Simulation summary

PET-OMat-S (machine-learned potential) predicts that KNa2Au3SbP [R3m] ((0001)-plane biaxial strain: -1.6%) (remark: without LO-TO splitting) has a highest zone-center phonon of 314 cm⁻¹.
SCAN+rVV10 gives MgYAu2Zn2 [P-3m1] a density of states within about 0.2 eV of the Fermi level of 0.391 states/eV per atom.
r2SCAN meta-GGA gives RbYF4 [P4/mmm] a calculated smallest direct gap of 7.256 eV.
r2SCAN meta-GGA gives Zr4AlGa [I422] a formation energy of -0.46 eV per atom.
optB88-vdW predicts that BaCu [Cmcm] has a volume of 31.9 Å³ per atom.
Experimentally, unstrained PdTe2 (P-3m1) has a volume of 23.90 Å³/atom (113 K, diffraction). r2SCAN meta-GGA gives PdTe2 [P-3m1] (-2% uniaxial strain along [11-20]) a volume of 25.0 Å³ per atom.
SevenNet-0+D3(BJ) (machine-learned potential) gives Mg2GeS4 [Fd-3m] a shear modulus (Hill average) of 29.88 GPa, a Young's modulus (Hill average) of 79.55 GPa, an elastic constant C11 of 109.2 GPa, an elastic constant C12 of 63.14 GPa, an elastic constant C44 of 35.57 GPa and a Poisson's ratio (Hill average) of 0.331.
r2SCAN meta-GGA gives Sb4AlNAs4 [I-4] (uniaxial [110] strain of -0.5%) a lattice constant c of 7.285 Å, a density of 5.524 g/cm³, a mean distance to the nearest neighbour of 2.348 Å, a shortest distance from As to its first shell of neighbours of 2.450 Å, a longest distance from As to its first shell of neighbours of 2.686 Å and a mean transverse strain of 0.138 %.
r2SCAN meta-GGA gives TaNbCo2Si2 [P-4m2] ((001)-plane biaxial strain: -1.5%) a strain normal to the (001) plane of 1.106 %.
HSE06 hybrid DFT predicts that YSc2In2N5 [I4/mmm] has a calculated smallest direct gap of 1.684 eV.
DFT-LDA predicts that Sc2PO [R-3m] has a density of states within about 0.2 eV of the Fermi level of 0.360 states/eV per atom, a mean Fermi velocity of 5.388 10⁵ m/s, a Drude plasma energy (mean over directions) of 4.825 eV, a Drude plasma energy (in the basal plane) of 4.575 eV, a Drude plasma energy (along c) of 5.290 eV and a resistivity times mean free path, ρλ (mean over directions) of 12.80 10⁻¹⁶ Ω m².
PET-OMAD-S (machine-learned potential) gives Ru2AuAl3 [Cmmm] a formation energy of -0.66 eV per atom.
HSE06 hybrid DFT predicts that Mg3InGe8 [R-3m] has a formation energy of 0.05 eV per atom.
r2SCAN meta-GGA predicts that Cs2TeO4 [I-42m] has a calculated band gap of 3.79 eV.
r²SCANh gives tin monocarbide [P42/mnm] (uniaxial [001] strain of -0.5%) a calculated band gap of 1.83 eV.
SOGGA predicts that Sr2HgP2 [I4/mmm] (remark: without LO-TO splitting) has a highest zone-center phonon of 351 cm⁻¹.
DFT-LDA gives SrCaPt2Zn [Imm2] (remark: doubtful: it includes the strain energy of another functional's geometry) a formation energy of -0.81 eV per atom.
GGA-PBEsol gives Ti2Rh6B [Fm-3m] a volume of 13.2 Å³ per atom.
r2SCAN meta-GGA gives Ti2MoNi [Fm-3m] (in the unit cell of Ti2MoAl) a mean distance to the nearest neighbour of 2.743 Å and a mean distance from the Ni site to its 8 nearest neighbours of 2.743 Å.
r2SCAN meta-GGA gives Pd6Au2Zn3Cd [I4mm] a density of states within about 0.4 eV of the Fermi level of 0.236 states/eV per atom.
When AgAlSe2 (I-42d) is measured, the volume is 23.83 Å³/atom (diffraction). PET-OMat-S (machine-learned potential) gives chalcopyrite silver aluminum diselenide a volume of 25.3 Å³ per atom.
DFT-LDA predicts that MgPt6Ag [Fm-3m] has a volume of 14.9 Å³ per atom.
HSE06 hybrid DFT gives CaPtGe [Imm2] (at 1.5 GPa) a calculated band gap of 0.00 eV.
GGA-PBEsol gives MgZnS2 [I-42d] (remark: without LO-TO splitting) a highest zone-center phonon of 352 cm⁻¹.